Computed values

| compound | space group | system | theory | remark | result | expt. |
|---|---|---|---|---|---|---|
| Pd₆MoMg | P4/mmm, tetragonal | - | LAK | - | DOS within ~0.2 eV of E_F 0.454 states/eV per atom | - |
| BiRh₂Ti₂As | P4̄m2, tetragonal | - | PET-OMAD-S (machine-learned potential) | - | wavenumber of the lowest-lying optical phonon at the Brillouin zone centre (negative if imaginary) 92.93 cm-1 | - |
| Pb₂Mg₂SSe₃ | P3m1, trigonal | with the lattice vectors of Mg₂Cd₂SSe₃ | r2SCAN | without LO-TO splitting | highest phonon wavenumber at q = 0 (without LO–TO splitting) 360 cm-1 | - |
| Zn₆CdO₇ | R3m, rhombohedral | - | r2SCAN | - | volume 12.4 Å3/atom | - |
| Co4Rh | I4/m | +1% biaxial strain in the (001) plane | LDA | - | DOS within ~0.2 eV of E_F 1.529 states/eV per atom; spin polarization ratio near the Fermi energy -40.01 %; largest local spin magnetic moment μ_spin 1.673 μB | - |
| half-Heusler ScPdBi | F-43m | - | LDA | - | formation energy from the elements -0.91 eV atom⁻¹ | - |
| pseudocubic Si3P4 | P-43m | - | MS2 | doubtful: it includes the strain energy of another functional's geometry | formation energy from the elements -0.12 eV atom⁻¹ | - |
| SnNiAu | P4/nmm, tetragonal | - | MACE-MPA-0 (machine-learned potential) | - | compression modulus 96 GPa | - |
| Zn₂MgO₃ | P3m1, trigonal | 10 GPa | r2SCAN | - | mean phonon thermal conductivity κ_ph at a temperature of 300 K 35.48 W/m·K; lattice thermal conductivity κ_⊥ (normal to c) at 300 K 38.51 W/m·K; κ_L,c(300 K) 29.44 W/m·K; isotopically pure lattice thermal conductivity κ_pure at 300 K, averaged over x, y and z 38.39 W/m·K | - |
| MgZrCuZn | F-43m | - | r2SCAN | without LO-TO splitting | highest phonon wavenumber at q = 0 (without LO–TO splitting) 269 cm-1 | - |
| Si2Ge3C | Imm2 | at 5 GPa | PBEsol | - | wavenumber of the lowest-lying optical phonon at the Brillouin zone centre (negative if imaginary) 77.41 cm-1 | - |
| VTi₃C₂Si₂ | Pm, monoclinic | - | HSEsol+SOC | - | DOS within ~0.2 eV of E_F 0.361 states/eV per atom | - |
| ZnLaSi | P6̄m2, hexagonal | +3% isotropic strain within the (0001) plane | PBEsol | - | DOS within ~0.2 eV of E_F 0.830 states/eV per atom; average Fermi velocity 2.917 10⁵ m/s; energy relative to the unstrained structure 21.58 meV atom⁻¹; mean in-plane normal stress in the tension-positive convention 5.116 GPa | - |
| rocksalt scandium mononitride | Fm3̄m, cubic | - | PET-MAD-S 1.6 (machine-learned potential) | without LO-TO splitting | highest phonon wavenumber at q = 0 (without LO–TO splitting) 364 cm-1 | ScN (Fm-3m): highest zone-centre phonon 340.7 cm⁻¹ (film, spectroscopic ellipsometry) |
| La₄O | Pm3̄m, cubic | -2.4% isotropic strain within the (110) plane | PBEsol | - | volume 25.6 Å3/atom | - |
| 2H-silver aluminum oxide | - | +1.5% isotropic strain within the (112̄0) plane | r2SCAN | - | a 2.907 angstrom; lattice parameter c 12.44 angstrom; mass per unit volume 6.151 g/cm³; nearest-neighbor distance averaged over all atoms 1.976 angstrom; min. Al–1NN distance 1.920 angstrom; distance from Al to its farthest first-shell neighbor 1.947 angstrom | unstrained AgAlO2 (P63/mmc): a = 2.896, c = 12.219 Å (diffraction) |
| SnGaZn₂Ba | I4mm, tetragonal | - | vdW-DF-cx | - | formation energy from the elements -0.43 eV atom⁻¹ | - |
| Bi₂Mn₂Ca | P3̄m1, trigonal | - | PBEsol | not the ground state | wavenumber of the lowest-lying optical phonon at the Brillouin zone centre (negative if imaginary) 36.90 cm-1 | - |
| Al₃Ga₃TeSe₂S₃ | P31m, trigonal | -1% isotropic strain within the (0001) plane | LDA | - | energy relative to the unstrained structure 1.821 meV atom⁻¹; mean in-plane normal stress in the tension-positive convention -1.210 GPa | - |
| Pb4CdTe3Se2 | C2/m | - | PBEsol | - | formation energy from the elements -0.39 eV atom⁻¹ | - |
| Ir₂Ti₃Ge₃ | P6̄2m, hexagonal | - | PBEsol | - | DOS within ~0.2 eV of E_F 0.731 states/eV per atom | - |
| GaAl₂InAs₂Sb₂ | Pm, monoclinic | +1.5% isotropic strain within the (010) plane | GW (G0W0@r2SCAN) | - | computed E_g^dir 0.749 eV | - |
| Mn2SnNi9 | P-3m1 | - | PBEsol+DMFT | - | long-time d-shell moment in the paramagnet (maximum over sites) 3.522 μB; largest instantaneous d-shell magnetic moment 3.687 μB | - |
| Sn₂Cd₂AsSb₃ | C2, monoclinic | uniaxial strain ∥ [100]: -1.5% | SevenNet-l3i5 (machine-learned potential) | without LO-TO splitting | highest phonon wavenumber at q = 0 (without LO–TO splitting) 187 cm-1 | - |
| Fe₂RuCoSr₂Si₄ | C222, orthorhombic | - | HSE06 | - | DOS within ~0.2 eV of E_F 0.337 states/eV per atom | - |
| Ge7C3 | Imm2 | - | PET-MAD-S 1.6 (machine-learned potential) | - | formation energy from the elements 0.51 eV atom⁻¹ | - |
| VZnSe2 | P-4m2 | on the lattice of VMnSe2 | MS-B86bl | - | total magnetic moment per atom 0.00 μB/atom | - |
| Al₆As₅Sb | P3m1, trigonal | -3% isotropic strain within the (0001) plane | PBEsol | - | energy relative to the unstrained structure 21.09 meV atom⁻¹; mean in-plane normal stress in the tension-positive convention -4.683 GPa | - |
| FeTa₅ | P4/mmm, tetragonal | - | PET-OMat-S (machine-learned potential) | - | polycrystalline shear modulus in the Voigt-Reuss-Hill approximation 51.89 GPa; Hill Young's modulus E_H 142.9 GPa; second-order elastic constant C11 256.9 GPa; second-order elastic constant C12 177.5 GPa; second-order elastic constant C13 152.6 GPa; second-order elastic constant C33 266.3 GPa | - |
| ZrGe2O6 | P-31m | - | LDA | - | mean high-frequency relative permittivity 4.609; n_∞ (orientational average) 2.147; birefringence (n_e − n_o) 0.019 | - |
| InLiK₂Br₂Cl₄ | P1, triclinic | - | PBEsol | without LO-TO splitting | highest phonon wavenumber at q = 0 (without LO–TO splitting) 263 cm-1 | - |
| cubic KTO | - | - | HSEsol | - | volume 12.4 Å3/atom | volume 12.69 Å³/atom (298 K, diffraction) |